Simulation summary

* C10H7F3N2O2 [P21]: HSE06 theoretical minimum vertical gap between the valence and conduction bands 3.86 eV, theoretical SOC-corrected band gap 3.86 eV
* Nb6Sr14O29 [P1]: HSE06 theoretical minimum vertical gap between the valence and conduction bands 4.87 eV, theoretical SOC-corrected band gap 4.81 eV
* MnBiO3 [P21/c]: HSE06 theoretical minimum vertical gap between the valence and conduction bands 1.67 eV, theoretical SOC-corrected band gap 1.64 eV [experimental value: MnBiO3 (monoclinic distorted perovskite, C2/c): band gap 0.9 eV (powder, soft X-ray emission and absorption)]
* ZrSrRb2Se4 [P2/m]: HSE06 theoretical minimum vertical gap between the valence and conduction bands 1.59 eV, theoretical SOC-corrected band gap 1.53 eV